First-principles data

formula, space group, case, theory, remark, computed E_g (direct) [eV], experimental value
Hf2SnPtS8, "P2/m, #10", -2.4% uniaxial strain along [100], GW (G₀W₀@PBE), -, 1.490, -
Zn4Se3S, "P-43m, #215", -, PBEsol0, -, 3.141, -
tetragonal PbTiO3, "P4mm, #99", at 16 GPa, DFT-r2SCAN, -, 1.935, -
chalcopyrite ZnSiAs2, "I-42d, #122", -, PBE0@PBE, -, 2.398, "smallest direct gap 2.13 eV (300 K, A transition, electroreflectance)"
Na6GeWO8, "P2, #3", on the lattice of Na6SnWO8, DFT-r2SCAN, -, 3.503, -
Tl2ClI, -, "2D slab, +6% biaxial strain in its plane", DFT-PBEsol, -, 2.625, -
CaSnCdO3, "P4mm, #99", -, DFT (LDA), doubtful: the gap is so narrow that the bands may be crossed or inverted, 0.806, -
t-LaVO4, -, +1% biaxial strain in the (100) plane, DFT (LDA), -, 2.947, -
Sr2CaMoO6, "I4/m, #87", -, HSE06@PBE, -, 4.260, "Sr2CaMoO6 (P21/c): band gap 2.7 eV (powder, diffuse reflectance)"
Hf4S3Te3Se2, -, "2D slab, +1% biaxial strain in its plane", DFT-HSE06, -, 0.464, -
ZnSnPAs, "I212121, #24", -0.75% uniaxial strain along [001], mBJ, -, 1.223, -
CaI2, P42/mnm, -, HSE06@PBE, -, 4.585, -
SiGe, "Ama2, #40", +2% uniaxial strain along [010], DFT-PBE, -, 0.410, -
HfTiS2Se2, -, "2D slab, +1% uniaxial strain along a shortest lattice vector", DFT-HSE06, -, 0.944, -
LuYO3, "P3m1, #156", -, DFT-HSE06, -, 6.094, -
SnBiSbTe4, -, 2D slab, DFT-HSE06, "doubtful: the step to a band edge, which was taken from another method's bands, may not hold here", 0.981, -
BiSbO4, "Cmmm, #65", -0.8% biaxial strain in the (001) plane, DFT (LDA), -, 1.568, -
GeHf3O8, "Immm, #71", -, DFT (LDA), -, 2.236, -
Ge3Sb2S3Te3, "Cm, #8", -, r2SCAN+rVV10, -, 0.663, -
cuprite Cu2O, -, +2.4% biaxial strain in the (110) plane, PBE0, -, 2.725, unstrained Cu2O (Pn-3m): band gap 2.2 eV (direct)
KLaHfTiO6, "F-43m, #216", -, HSEsol, -, 3.827, -
In2GeSiO7, "Cm, #8", -, DFT-HSE06, -, 4.007, -
KZnLaH6, "P3m1, #156", +3% shear strain between [0001] and [1-100], PBEsol+D3(BJ), -, 1.495, -
Sr2TiSnO6, "I4/m, #87", -1.6% uniaxial strain along [100], r2SCANh, -, 4.497, -